We ran HSE06@PBE on the (110) surface of zinc-blende InP (space group F-43m) (6.3 Å film) and found that its electron affinity is 4.34 eV. Measurements on it find an electron affinity of 4.4 eV ((110) face, derived from the photoelectric threshold). We ran HSEsol on a sheet of BiSbSe2I2 (space group P21/m, No. 11) (1L) and found that its electron affinity is 4.53 eV. We ran HSE06@PBE on the (11-20) surface of BeZnO2 (space group P3m1) (4.5 Å film) and found that its electron affinity is 3.25 eV. We ran HSE06@PBE on SrCdF4(11-20) (space group R-3m, No. 166) (slab thickness = 4.0 Å) and found that its electron affinity is 2.31 eV. We ran PBE on Al6As5P(10-10) (space group P31m, No. 157) (slab thickness = 18.1 Å) and found that its electron affinity is 3.83 eV. When antifluorite K2S(111) (slab thickness = 12.5 Å) is calculated with vdW-DF-cx, the electron affinity is 0.30 eV. When a sheet of BiSbSeTe2 (space group C2/m, No. 12) (1L) is calculated with PBE+D3, the electron affinity is 4.50 eV. We ran PBEsol+D3(BJ) on RbAuS(100) (space group Cmcm, No. 63) (slab thickness = 9.9 Å) and found that its electron affinity is 2.28 eV.